DFT results

Calculations on Na5HCl3F (Cm) with PBEsol yield a volume of 18.7 Å³/atom.

With PET-OMat-S (machine-learned potential), we obtain for orthorhombic La2CoO4 (Cmce) a volume of 14.1 Å³/atom. As measured, it has a volume of 13.50 Å³/atom (diffraction).